Calculated properties

cubic Gd4NiGa (space group F-43m); PBE+U; magnetic moment per atom 4.99 Bohr magnetons per atom
orthorhombic Sr2HfPbO6 (space group Amm2); DFT-r2SCAN (remark: doubtful: it includes the strain energy of another functional's geometry); formation energy from the elements -2.78 eV/atom
cubic germanium telluride; DFT (LDA); atomic volume 26.0 Å^3/atom; vs measured: volume 26.81 Å³/atom (diffraction)
tetragonal Ba2HfZrO6 (space group P4/mmm), under uniaxial strain of +0.75% in the [001] direction; DFT-PBE; strain energy Es 0.674 meV/atom; σ (uniaxial, tension positive) 1.890 GPa
orthorhombic W3MoSe8 (space group Imm2), -3% equibiaxial strain in (010); PET-OMat-S+D3(BJ) (machine-learned potential); strain energy Es 25.71 meV/atom; average of the two in-plane principal stresses (tension taken as positive) -7.230 GPa
cubic SnSi2 (space group Fm-3m); PET-OMAD-S (machine-learned potential); atomic volume 22.4 Å^3/atom
orthorhombic Mn5NiP4 (space group Cmc21); DFT-PBE; formation energy from the elements -0.51 eV/atom
24R-SiC (space group R3m), +2.4% biaxial strain in the (0001) plane; Tersoff (force field); atomic volume 10.2 Å^3/atom; vs measured: unstrained SiC (24-layer polytype, R3m): volume 10.37 Å³/atom (diffraction)
GaInAsSb (space group P3m1); PET-MAD-S 1.6 (machine-learned potential); K0 52 GPa
hexagonal BeSc2P2Te (space group P-6m2), cell parameters taken from BeSc2P2Se; DFT-PBE; average distance from each atom to its closest neighbor 2.320 Å; mean distance d_avg of the 6 nearest atoms from the Te site 2.980 Å
monoclinic Ta2NbVO10 (space group Pm); GLLB-SC (remark: doubtful); harmonic average of the effective mass of holes over crystal directions 2.840 m_0
rhombohedral Ti2Si3C5 (space group R3m), under uniaxial strain of +0.8% in the [1-100] direction; DFT-r2SCAN; mean strain normal to the load axis -0.169 %